Calculated properties

Compound  Symmetry  System  Method  Calculated band gap [eV]  observed
rhombohedral AlInMgO4  R3m  at 1.5 GPa  DFT-HSE06  4.13  -
CdHgTe2  P3m1  -  PW91  0.15  -
tetragonal Zn4CdTe5  I-4m2  -  B3LYP  1.92  -
rhombohedral BiTlSeTe  R3m  -2% biaxial strain in the (0001) plane  GW (G0W0@PBE)  0.37  -
trigonal Al2Nb3ZrC2  P3m1  at 6 GPa  DFT-PBEsol  0.00  -
zinc-blende ZnS  -  +1% uniaxial strain along [111]  HSE06@PBE  3.35  unstrained ZnS (cubic, F-43m): band gap 3.68 eV (298 K)
tetragonal Nb2Bi2PbO9  I4/mmm  -  DFT-r2SCAN  1.66  Nb2Bi2PbO9 (Cmc21): optical gap 2.88 eV (at an unstated temperature, by diffuse reflectance, on a powder)
Ta2Mo2Se3Te5  -  atomically thin sheet  DFT-PBEsol  0.00  -